Simulation summary

According to DFT-LDA, cubic perovskite CaSnO3 (space group Pm-3m) has a calculated minimum direct energy gap of 2.704 eV.

At the PET-OMat-S (machine-learned potential) level, IrRuSi₄ (space group #123) (+1% (110) biaxial strain) (remark: doubtful: it relaxed to a cell whose proportions differ from the given one's by over 8%) shows a ΔE vs. the undeformed cell of 1.612 meV atom⁻¹ and a mean in-plane stress (negative in compression) of 1.762 GPa.

At the GGA-PBE level, wurtzite cadmium telluride (space group #186) shows a calculated minimum direct energy gap of 0.603 eV. Measurements on CdTe (P63mc) find a band gap of 1.47 eV (film, UV-Vis absorption).

At the GGA-PBE level, Cd₅CoO₆ (space group #156) shows a calculated electronic band gap of 0.00 eV.

At the r²SCAN level, AlInPSb (space group #25) (-0.75% (010) biaxial strain) shows a calculated minimum direct energy gap of 0.558 eV.

According to GGA-PBEsol, LaPt₅ (space group #191) (-3% (0001) biaxial strain) has a (0001) out-of-plane strain of 2.201 %.

According to DFT-LDA, Au3Ag2Cu2Al2 (space group P3m1) has a DOS near EF (about ±0.2 eV) of 0.276 states/eV per atom.

At the GGA-PBE level, CaMnNiP2 (space group I-4m2) shows a calculated electronic band gap of 0.00 eV.

At the PBE+D3 level, ClISSn (space group #8) (lattice parameters set to SnSeClI values) shows a DOS near EF (about ±0.4 eV) of 0.221 states/eV per atom.

At the GGA-PBE level, InAl2AsSb2 (space group P3m1) (remark: without LO-TO splitting) shows an ω_max(Γ) of 316 cm-1.

According to GGA-PBEsol, a sheet of Cu2WS4 (+2% biaxial strain in its plane) has an ionisation energy of 5.74 eV.

According to HSE03, O₁₂Si₃Sn₂Zr (space group #1) has a calculated electronic band gap of 3.87 eV.

At the LAK level, Al₃NiRu₄Ti₂ (space group #99) (remark: doubtful: it includes the strain energy of another functional's geometry) shows a formation energy per atom of -0.78 eV per atom.

At the MACE-MPA-0 (machine-learned potential) level, O₇Sb₂Si (space group #176) shows an atomic volume of 15.0 A^3/atom.

According to PW91, GePd₆Si₂ (space group #174) (under 6 GPa pressure) has a DOS near EF (about ±0.2 eV) of 0.236 states/eV per atom.

At the DFT-LDA level, AsGaInP (space group #160) shows an atomic volume of 23.6 A^3/atom.

According to GGA-PBE, C₂HfSi (space group #156) (-1% (112̄0) biaxial strain) has a (112̄0) out-of-plane strain of 0.729 %.

At the GGA-PBEsol level, Sr2GaSbO6 (space group Fm-3m) (+1% biaxial strain in the (110) plane) shows an atomic volume of 12.4 A^3/atom.

According to revPBE+D3(BJ), matlockite-type calcium hydride bromide (+2% (001) biaxial strain, out-of-plane dimension fixed) (remark: doubtful: it relaxed to a cell whose proportions differ from the given one's by over 8%) has a ΔE vs. the undeformed cell of 4.723 meV atom⁻¹ and a mean in-plane stress (negative in compression) of 1.970 GPa.

According to GGA-PBEsol, Ta2F (space group Fmmm) has a formation energy per atom of -0.81 eV per atom.

According to GGA-PBEsol, palmierite-type strontium orthovanadate (remark: doubtful) has a directionally averaged hole effective mass (harmonic mean) of 2.016 m_e.

At the PET-OMat-S (machine-learned potential) level, C₃Ge₃Pb₂ (space group #156) shows a formation energy per atom of 0.46 eV per atom.

At the HSE06+D3(BJ) level, Br₃CsV (space group #194) (+4.5% (101̄0) biaxial strain) (remark: not the ground state) shows a calculated electronic band gap of 3.48 eV.

According to PET-OMat-S (machine-learned potential), AgMg₂Pd (space group #123) (+3.6% (110) biaxial strain, out-of-plane dimension fixed) has a wavenumber of the lowest-lying optical phonon at the Brillouin zone centre (negative if imaginary) of 74.05 cm-1.